HSE06 hybrid DFT gives CuGaSnSeS3 (Pc) a formation energy of -0.56 eV per atom.

In experiments on TlHoSe2 (monoclinic), the density is 7.4 g/cm³ (X-ray). HSE06+D3 predicts that TlHoSe2 (R-3m) has a density of 8.05 g/cm³ and an energy above competing phases of -43 meV/atom.

r2SCAN meta-GGA gives Cs4NiPtAs4 (Pnnm) a bulk modulus of 20 GPa.

r2SCAN meta-GGA gives a (001)-oriented Nb3Re2Sn2 surface (I4/mmm) a work function of 4.38 eV.

HSE06 hybrid DFT gives MoAs2Te2 (P3m1) a computed band gap of 0.87 eV.

r2SCAN meta-GGA predicts that Cu15O8 (R-3m) has a density of 6.14 g/cm³, an energy above competing phases of 51 meV/atom, a cohesive energy of 4.01 eV/atom and a states at Fermi level of 0.43 per eV per atom.

HSE06 hybrid DFT predicts that Al7RhO12 (P-1) has a volume of 9.6 Å³ per atom.

Experiment gives V2O5 (orthorhombic layered (Pmmn)) an optical gap of 2.3 eV (single crystal, 300 K, transmission EELS). r2SCAN+U predicts that vanadia (V2O5) (Cc) has a computed band gap of 1.99 eV.

r2SCAN meta-GGA predicts that CsVTeO6 (Ima2) has a volume of 14.3 Å³ per atom.

r2SCAN+U gives MnTiO4 (P4/m) a formation energy of -2.52 eV per atom.

r2SCAN meta-GGA predicts that a (311)-oriented Ta3Re3O surface (Fd-3m) has a surface energy of 2.58 J/m².

r2SCAN+rVV10 predicts that ordered Ga0.5Al0.5AsO4 (P-1) has a computed band gap of 2.35 eV.

r2SCAN+rVV10 gives CuAl2PN4 (I-42m) a formation energy of -1.06 eV per atom.

r2SCAN meta-GGA predicts that Al7Si4As7 (P3m1) has a density of 3.42 g/cm³, an energy above competing phases of 34 meV/atom and a cohesive energy of 4.00 eV/atom.

HSE06 hybrid DFT gives KBa3Sn2TaO10 (P4/nmm) a computed band gap of 3.63 eV.

r2SCAN+rVV10 gives Bi2HfS5 (Pnma) (remark: with spin-orbit coupling) an energy above competing phases of 33 meV/atom.

r2SCAN meta-GGA predicts that a (001)-oriented BaLaZr3Os2SnS surface (P4/nmm) has a work function of 1.73 eV.

r2SCAN meta-GGA gives HfFeP (Pnma) a density of 10.46 g/cm³, an energy above competing phases of 19 meV/atom, a cohesive energy of 5.76 eV/atom and a states at Fermi level of 0.39 per eV per atom.

r2SCAN+rVV10 gives ordered Ba0.5Ca0.5O (Pnma) an elongation of the equilibrium shape of 1.04, a flatness of the equilibrium shape of 1.04, a share of the equilibrium shape on its main form of face of 33 %, a mean surface energy of the equilibrium shape of 1.00 J/m², a formation energy of a 5 nm particle of -2.858 eV per atom and a sphericity of the equilibrium shape of 0.94.

r2SCAN+rVV10 predicts that (H3O)HgF3 (R-3) has a shear modulus of 9 GPa and a Young's modulus of 26 GPa.

HSE06 hybrid DFT predicts that Ti16Ge7WO48 (P222) has a computed band gap with spin-orbit coupling of 1.34 eV, a density of 2.59 g/cm³ and an energy above competing phases of 82 meV/atom.

the study of a defect (r2SCAN, against HSE06's band edges, with one trapped carrier's self-interaction removed) gives Zn on Ga's site in Zn2Ga2S5 (P1) a defect's formation energy in mid-gap, under the growth that favours it of -0.33 eV.

r2SCAN+U gives CoSc2O4 (P4122) a formation energy of -3.10 eV per atom.

HSE06 hybrid DFT gives Mg10Ni5Sc4O21 (C2/m) a volume of 10.0 Å³ per atom.